First-principles data

We ran DFT-LDA on InAlP2 (No. 160) (+3% equibiaxial strain in (11-20)) and found that its volume is 23 Å³ per atom.
When Cd4Hg2S3TeSe2 (No. 8) (-3.6% biaxial strain parallel to (001), zero out-of-plane strain) is calculated with HISS, the theoretical band gap is 1.1 eV.
When RbNaAg2Se2 (No. 164) is calculated with PET-OMAD-S (machine-learned potential), the lowest optical phonon at the zone centre (negative if imaginary) is 46.62 cm⁻¹.
As measured, SF6 (C2/m) has a volume of 12.64 Å³/atom (diffraction). We ran rev-vdW-DF2 on bcc sulfur(VI) fluoride (No. 229) (remark: doubtful: two programs disagree under rev-vdW-DF2) and found that its volume is 14 Å³ per atom.